Simulation summary

[DFT (LDA)] Mg3La4Ag [P4/mmm], neutral N interstitial, 32-atom cell: average DOS within approximately ±0.4 eV of the Fermi level = 0.921 states/eV per atom
[DFT-PBEsol] trigonal CoCu2Al3(11-20) [P3m1, #156], film 5.4 angstroms in thickness: total magnetic moment per atom = 0.2 Bohr magnetons per atom
[SCAN+rVV10] DyFe4Cu3O12 [Im-3]: average DOS within approximately ±0.4 eV of the Fermi level = 0.491 states/eV per atom, spin polarization near EF = -48.88 %, maximum local spin moment = 4.902 Bohr magnetons
[DFT-PBEsol] SrYIr4 [F-43m], neutral Y-on-Ir antisite, 24-atom cell: average DOS within approximately ±0.4 eV of the Fermi level = 0.716 states/eV per atom
[DFT-HSE06] orthorhombic ZnSiN2 [Pna21], In substituting for Zn, 1 in 8 (remark: doubtful: it includes the strain energy of another functional's geometry): substitution energy E_sub = 3.5 eV
[DFT-HSE06] tetragonal Cs2SnCl3Br [I4mm, #107], point defect Ga_Sn, 1 out of 5: total spin moment per cell = 1 Bohr magnetons, maximum local spin moment = 0.368 Bohr magnetons
[DFT-PBEsol] tetragonal Ca2Au3Ga4Al [P-4m2, #115]: average DOS within approximately ±0.4 eV of the Fermi level = 0.405 states/eV per atom
[DFT-PBEsol] hexagonal SrO [P6_3/mmc, #194]: V/N = 20 A^3/atom [lab value: SrO (Fm-3m): volume 17.01 Å³/atom (diffraction)]